DFT results

olivine-type Cd2GeO4 (Pnma, orthorhombic)
functional: r2SCAN
volume: 13.8 A^3/atom
observed: volume 13.54 Å³/atom (diffraction)

K2CdSnO4 (Pmn2_1, orthorhombic)
functional: r²SCAN+rVV10
volume: 18.7 A^3/atom

Ag2PbHgSe3S (Cm, monoclinic)
functional: r²SCAN+rVV10
volume: 27.5 A^3/atom

Sb2Se2S (R-3m, rhombohedral)
functional: rev-vdW-DF2
volume: 26.1 A^3/atom

Y7BeIn8Te16 (C2, monoclinic)
functional: r2SCAN
volume: 33.2 A^3/atom

LiIrO3 (Pmma, orthorhombic)
functional: r2SCAN
volume: 10.3 A^3/atom

Mg3FeAl9Si5 (P-62m, hexagonal)
functional: r2SCAN
volume: 16.4 A^3/atom
observed: volume 16.80 Å³/atom (diffraction)

TlBiO3 (R3c, rhombohedral)
functional: HSE06
volume: 15.7 A^3/atom

YSBr (Pmmn, orthorhombic)
functional: optB86b-vdW
volume: 28.9 A^3/atom

AgIn24As7Se48 (P1, triclinic)
functional: r²SCAN+rVV10
volume: 27.2 A^3/atom

Tl2MgSiTe4 (I-42m, tetragonal)
functional: r2SCAN
volume: 32.4 A^3/atom

Sr3AlSb3 (Cmce, orthorhombic)
functional: r2SCAN
volume: 34.6 A^3/atom

Zr6Co23 (Fm-3m)
functional: r2SCAN
volume: 13.1 A^3/atom
observed: volume 13.17 Å³/atom (diffraction)

Hf4BN2 (Cmcm, orthorhombic)
functional: r2SCAN
volume: 13.6 A^3/atom

TiNb2C3 (C2/m)
functional: r2SCAN
volume: 10.9 A^3/atom

Ni24Ge8N (Pm-3m, cubic), spin-restricted
functional: r2SCAN
volume: 11.0 A^3/atom

UAl3 (Pm-3m), no spin
functional: r2SCAN
volume: 18.8 A^3/atom
observed: UAl3 (Pm-3m): volume 19.23 Å³/atom (diffraction)

Zr2CBi (P6_3/mmc, hexagonal), spin-restricted
functional: r2SCAN
volume: 18.8 A^3/atom

Ba3La4O9 (R3, rhombohedral)
functional: HSE06
volume: 19.6 A^3/atom

Sr7W4O19 (C2/m, monoclinic)
functional: r2SCAN
volume: 13.2 A^3/atom

Tb4Rh7Sb6 (Im-3m, cubic)
functional: r²SCAN+rVV10
volume: 19.5 A^3/atom

Mg2ZnTe3 (Cc, monoclinic)
functional: optB86b-vdW
volume: 32.1 A^3/atom

Ra2SrOsO6 (Fm-3m, cubic)
functional: r2SCAN
volume: 16.2 A^3/atom

La3Nd2Sn4 (P2_1/c, monoclinic)
functional: r²SCAN+rVV10
volume: 32.1 A^3/atom

BaAg2GeTe4 (I222, orthorhombic)
functional: HSE06
volume: 33.3 A^3/atom

Ta2FeAl3 (Pbcm, orthorhombic)
functional: r2SCAN
volume: 14.8 A^3/atom

ZnScCrS4 (Imma, orthorhombic)
functional: r2SCAN
volume: 19.2 A^3/atom

TbNi2Ge2 (I4/mmm, tetragonal)
functional: r2SCAN
volume: 15.9 A^3/atom

Hg3Cd2 (Fdd2, orthorhombic)
functional: r²SCAN+rVV10
volume: 23.9 A^3/atom

SbO(PO4) (C2/c)
functional: r2SCAN
volume: 12.5 A^3/atom
observed: volume 12.35 Å³/atom (diffraction)

NbTe3 (Cmcm, orthorhombic)
functional: optB86b-vdW
volume: 26.4 A^3/atom

ScTaC (P-3m1, trigonal)
functional: r2SCAN
volume: 15.4 A^3/atom